| crystal | symmetry | system | method | remark | result | observed |
|---|---|---|---|---|---|---|
| tetragonal copper gallium indium selenide (Cu2GaInSe4) | I-4, no. 82 | - | HSEsol | - | calculated minimum direct band gap 0.968 eV | - |
| Na6O2BrI | P4/mmm | - | DFT-PBE | - | lattice parameter a 4.675 Å; cell parameter along the c axis 9.350 Å; crystallographic density D_x 3.062 g cm⁻³; average nearest-neighbor distance 2.519 Å; shortest I–neighbor distance in the first coordination shell 3.306 Å; d_max from I to its first coordination shell 3.354 Å | - |
| orthorhombic potassium tantalum niobium oxide (K3TaNb2O9) | Cmmm, no. 65 | +1% strain along the [010] axis, no transverse cell relaxation | DFT-PBEsol | - | average nearest-neighbor distance 2.163 Å; shortest Nb–neighbor distance in the first coordination shell 1.994 Å; d_max from Nb to its first coordination shell 2.004 Å | - |
| trigonal GaAlNP | P3m1, no. 156 | - | PET-OMat-S (machine-learned potential) | - | atomic volume 16.0 Å³/atom | - |
| osbornite (TiN) | - | under biaxial strain of +3% in the (001) plane | DFT (LDA) | without LO-TO splitting | top zone-centre optical mode 579 cm^-1 | - |
| zirconium titanium sulfide (ZrTi3S8) | - | free-standing 2D crystal | hybrid DFT (HSE06) | - | calculated electronic band gap 0.98 eV | - |
| 21R-SiC | R3m | - | PET-OMAD-S (machine-learned potential) | - | atomic volume 10.3 Å³/atom | SiC (P3m1): volume = 10.35 Å³/atom (diffraction) |
| tungsten sulfide (WS2) | - | free-standing 2D crystal, +1% in-plane uniaxial strain perpendicular to the shortest lattice vector | DFT-PBEsol | - | total energy per atom referenced to zero strain 1.217 meV per atom; in-plane uniaxial stress (+ tensile, − compressive) 1.442 N/m | - |
| monoclinic ruthenium nickel germanide (RuNiGe2) | P2_1, no. 4 | under biaxial strain of +3% in the (010) plane | DFT-PBE | - | atomic volume 14.3 Å³/atom | - |
| orthorhombic rubidium lithium germanide (RbLiGe2) | Imm2, no. 44 | - | DFT-PBEsol | - | lowest optical-branch frequency at the BZ center (negative for an imaginary mode) 11.16 cm^-1 | - |
| Ga2TeSe | - | free-standing 2D crystal | PET-OMat-S (machine-learned potential) | without LO-TO splitting | top zone-centre optical mode 277 cm^-1 | - |
| Sn2SO | - | free-standing 2D crystal, +1% equibiaxial in-plane strain | HSE06@PBE | - | calculated electronic band gap 2.11 eV | - |